elpasolite Rb2NaVF6 by r2SCAN+U => formation enthalpy -3.2 eV atom⁻¹
Mn12F23 in P1 by r2SCAN+U+rVV10 => formation enthalpy -2.9 eV atom⁻¹
Zr6H7 in R3m by r2SCAN => formation enthalpy -0.4 eV atom⁻¹
CuMo6S8 in R-3 by r2SCAN => formation enthalpy -0.7 eV atom⁻¹
FeCoSi in Pnma by PBEsol => formation enthalpy -0.5 eV atom⁻¹
ScTa2B6 in P6/mmm by PBE => formation enthalpy -0.8 eV atom⁻¹
La4RuBrCl3 in P-1 by HSEsol => formation enthalpy -1.6 eV atom⁻¹
CsAgBr3 in I4/mmm by r2SCAN+rVV10 => formation enthalpy -1.1 eV atom⁻¹
K3AlH6 in P2_1/c by r2SCAN => formation enthalpy -0.3 eV atom⁻¹
Ba3CrO5 in I4/mcm by r2SCAN+U+rVV10 => formation enthalpy -2.8 eV atom⁻¹
K2Eu(CO3)2 in R-3m by r2SCAN => formation enthalpy -2.1 eV atom⁻¹
Sr3Ca5Ni in P3m1 by r2SCAN => formation enthalpy 0.0 eV atom⁻¹
Tl2Cd2Te3 in Cmc2_1 by r2SCAN => formation enthalpy -0.5 eV atom⁻¹
Mg2In2Te5 in P2_1 by PBE => formation enthalpy -0.6 eV atom⁻¹
K3HoO3 in C2/m by r2SCAN => formation enthalpy -2.1 eV atom⁻¹
LiGaO2 in P4_12_12 by r2SCAN => formation enthalpy -2.2 eV atom⁻¹
ScCo2Sn3 in P-4m2 by r2SCAN => formation enthalpy -0.2 eV atom⁻¹
BaAg2Sn2 in I4/mmm by r2SCAN => formation enthalpy -0.4 eV atom⁻¹
LaZnNS in R3m by r2SCAN+rVV10 => formation enthalpy -1.4 eV atom⁻¹
VMoO5 in P4/nmm by r2SCAN+U => formation enthalpy -2.1 eV atom⁻¹
Lu2FeIr3 in P6_3/mmc by r2SCAN => formation enthalpy -0.8 eV atom⁻¹
Zr5Pb3B in P6_3/mcm by PBEsol => formation enthalpy -0.5 eV atom⁻¹
NiAs-type PtSb in P63/mmc by r2SCAN => formation enthalpy -0.4 eV atom⁻¹ [experiment: formation enthalpy = -105 kJ/mol (298.15 K, direct synthesis calorimetry)]
NiFe2VO6 in Pc by r2SCAN => formation enthalpy -1.8 eV atom⁻¹
Nb3N5 in C2/m by r2SCAN => formation enthalpy -1.0 eV atom⁻¹
Na2TiO2 in P-3m1 by r2SCAN => formation enthalpy -2.1 eV atom⁻¹
MnSc4S5 in I4/m by r2SCAN+rVV10 => formation enthalpy -1.9 eV atom⁻¹
LiYTe2 in C2/m by HSE06 => formation enthalpy -1.5 eV atom⁻¹
Ca7UGe8 in Cmm2 by r2SCAN => formation enthalpy -0.7 eV atom⁻¹
Eu2HF3 in P4/nmm by r2SCAN => formation enthalpy -3.2 eV atom⁻¹
Cs2Mn2Au15 in R-3m by r2SCAN => formation enthalpy -0.1 eV atom⁻¹
KTl2YCl6 in Fm-3m by r2SCAN0 => formation enthalpy -2.0 eV atom⁻¹